DFT results

Crystal; Space group; Case; Theory; Remark; Result; lab value
hexagonal Ni3N; P6322, no. 182; -3% uniaxial strain along [11-20]; vdW-DF-cx; -; density of states within about 0.2 eV of the Fermi level 0.605 states/eV per atom; -
TaPd6Al; P4/mmm; +1% uniaxial strain along [001]; revTPSS; -; density of states within about 0.2 eV of the Fermi level 0.130 states/eV per atom; -
NpAu2Sn2; I4/mmm; -; DFT-PBEsol; "not the ground state; doubtful"; density of states within about 0.2 eV of the Fermi level 2.107 states/eV per atom; -
Pt6Ag2Zn; Fmmm; +2.4% biaxial strain in the (001) plane; DFT-HSE06; -; "density of states within about 0.2 eV of the Fermi level 0.565 states/eV per atom; energy relative to the unstrained cell 12.95 meV/atom; mean in-plane stress, positive in tension 5.008 GPa"; -
tetragonal FeIr2Al4; I4/mmm, no. 139; -; SCAN; -; density of states within about 0.2 eV of the Fermi level 0.240 states/eV per atom; -
CmO2; Fm-3m; -0.5% biaxial strain in the (111) plane; PBEsol+SOC; doubtful; density of states within about 0.2 eV of the Fermi level 0.592 states/eV per atom; -
gamma′-Ni3Al; Pm-3m; -0.8% uniaxial strain along [111]; DFT-HSE06; -; "density of states within about 0.2 eV of the Fermi level 0.211 states/eV per atom; spin polarisation near the Fermi level 16.89 %; largest spin moment on one atom 0.556 μB"; unstrained Ni3Al (cubic Cu3Au type (L1_2), Pm-3m): ordered moment = 0.075 μB (for Ni, magnetisation)
hexagonal ZrPtAl; P-62m, no. 189; -2% uniaxial strain along [1-100]; DFT-HSE06; doubtful: the average over energy may be far from the value at the Fermi level itself, and can even change the other way; density of states within about 0.2 eV of the Fermi level 0.534 states/eV per atom; -
LaYNi4Ga2; P-6m2; +1.2% biaxial strain in the (0001) plane; DFT (LDA); -; "density of states within about 0.2 eV of the Fermi level 0.597 states/eV per atom; energy relative to the unstrained cell 3.155 meV/atom; mean in-plane stress, positive in tension 2.745 GPa"; -
tetragonal Y5CoHg4; P4/mmm, no. 123; at 2 GPa; DFT-PBEsol; -; "density of states within about 0.2 eV of the Fermi level 0.885 states/eV per atom; spin polarisation near the Fermi level -4.64 %; largest spin moment on one atom 0.889 μB"; -
tetragonal BaLaO; P4/nmm, no. 129; -; r²SCAN+rVV10; -; density of states within about 0.2 eV of the Fermi level 1.157 states/eV per atom; -
hexagonal CeZnCd; P63/mmc, no. 194; on the lattice of CeZnIn; DFT-r2SCAN; -; "density of states within about 0.2 eV of the Fermi level 1.482 states/eV per atom; spin polarisation near the Fermi level 67.06 %; largest spin moment on one atom 1.077 μB"; -
trigonal In3BN3Sb; P3m1, no. 156; -; SCAN+rVV10; -; density of states within about 0.2 eV of the Fermi level 0.150 states/eV per atom; -
Ni5Ge; C2/m; +2% biaxial strain in the (100) plane; DFT-PBEsol; -; "density of states within about 0.2 eV of the Fermi level 1.347 states/eV per atom; spin polarisation near the Fermi level -20.75 %; largest spin moment on one atom 0.155 μB; energy relative to the unstrained cell 9.636 meV/atom; mean in-plane stress, positive in tension 7.095 GPa"; -
tetragonal Zn2InSb2; I4/mmm, no. 139; -; rMS-RPBEl; -; density of states within about 0.2 eV of the Fermi level 0.320 states/eV per atom; -
Mg2ScPd3; P4/mmm; -; DFT-HSE06; -; density of states within about 0.2 eV of the Fermi level 0.337 states/eV per atom; -
Ga2PAs; P4/mmm; on the lattice of In2PAs; r²SCAN+D3(BJ); doubtful; density of states within about 0.2 eV of the Fermi level 0.589 states/eV per atom; -
Y2PdAu3Ga4; P-4m2; on the lattice of Y2PdCu3Ga4; optB88-vdW+SOC; -; density of states within about 0.2 eV of the Fermi level 0.442 states/eV per atom; -
Nb3Ru4Ti; I4/mmm; on the lattice of Nb3Ru4Cu; DFT-r2SCAN; -; density of states within about 0.2 eV of the Fermi level 1.181 states/eV per atom; -
tetragonal Y2Hg2In; P4/mbm, no. 127; -1.5% biaxial strain in the (100) plane; DFT-r2SCAN; -; "density of states within about 0.2 eV of the Fermi level 0.590 states/eV per atom; energy relative to the unstrained cell 3.467 meV/atom; mean in-plane stress, positive in tension -1.474 GPa"; -
monoclinic Hf2TaSe4Te2; C2/m, no. 12; -; rev-vdW-DF2; -; density of states within about 0.2 eV of the Fermi level 0.403 states/eV per atom; -
orthorhombic PbCd2SnSe4; Pmmm, no. 47; -; mBEEF; -; density of states within about 0.2 eV of the Fermi level 0.142 states/eV per atom; -
orthorhombic La2PtAu; Pmc21, no. 26; -; DFT-HSE06; -; density of states within about 0.2 eV of the Fermi level 0.650 states/eV per atom; -
monoclinic Sc4AsTe4; C2/m, no. 12; -; DFT-r2SCAN; -; "density of states within about 0.2 eV of the Fermi level 0.334 states/eV per atom; shear modulus (Hill average) 37.33 GPa; Young's modulus (Hill average) 90.33 GPa; Poisson's ratio (Hill average) 0.210; longitudinal speed of sound in a polycrystal 4.374 km/s; transverse speed of sound in a polycrystal 2.650 km/s"; -
trigonal Pd3TeS3Se2; P3m1, no. 156; -; MVS; -; density of states within about 0.2 eV of the Fermi level 0.403 states/eV per atom; -
CdI2-type ZrTe2; -; +1% uniaxial strain along [11-20]; HSE06+D3(BJ); -; density of states within about 0.2 eV of the Fermi level 0.124 states/eV per atom; -
infinite-layer SrCuO2; -; -2.4% biaxial strain in the (100) plane; LAK; -; "density of states within about 0.2 eV of the Fermi level 0.175 states/eV per atom; mean Fermi velocity 6.836 10⁵ m/s"; -
cubic La6In2N; Fm-3m, no. 225; -; v2-sregTM; -; density of states within about 0.2 eV of the Fermi level 0.899 states/eV per atom; -
orthorhombic TaV2C2; Immm, no. 71; -; rVV10; -; density of states within about 0.2 eV of the Fermi level 0.525 states/eV per atom; -
Cd2PbSiSb4; I-42m; -; DFT-PBEsol; -; density of states within about 0.2 eV of the Fermi level 0.251 states/eV per atom; -
hexagonal CaCdSn; P63/mmc, no. 194; -; SG4; -; density of states within about 0.2 eV of the Fermi level 0.278 states/eV per atom; -
tetragonal Fe5Pt3; I-4m2, no. 119; at 3 GPa; MS1; -; "density of states within about 0.2 eV of the Fermi level 0.646 states/eV per atom; spin polarisation near the Fermi level -61.09 %; largest spin moment on one atom 3.107 μB"; -